Calculated properties

compound, space group, case, functional, atomic volume [Å³ per atom], experimental value
BIr, Cmcm, -, HSEsol, 10.9, -
CaO3Zn2, Immm, at 15 GPa, rigid-ion Morse (force field), 10.2, -
SeSn2Te, Cm, +0.5% uniaxial strain along [100], rev-vdW-DF2, 30.1, -
Co5Fe, Cmmm, -, r2SCAN meta-GGA, 11.0, -
Cs3PS2Se, Cm, Cm order with 67% unlike pairs, DFT (PBEsol), 34.1, -
BMg2Pt4, Cmmm, -2% biaxial strain in the (001) plane, PET-OMAD-S (machine-learned potential), 14.3, -
O6PbRuSr2, P4/mmm, -, DFT (PBEsol), 13.8, -
As2GaIn, Pmm2, -, DFT (PBEsol), 20.6, -
Ga5AlP2Sb4, C2, -0.8% biaxial strain in the (001) plane, PET-MAD-S 1.6 (machine-learned potential), 25.5, -
Bi3PdSn3, I4mm, -, PET-MAD-S 1.6 (machine-learned potential), 26.8, -
wurtzite MgTe, P63mc, -1.5% uniaxial strain along [11-20], HSE06 hybrid DFT, 33.5, unstrained MgTe (P63mc): volume = 33.00 Å³/atom (diffraction)
C8H8Br4, P2_1/c, -, rVV10, 13.0, "volume = 13.40 Å³/atom (173 K, diffraction)"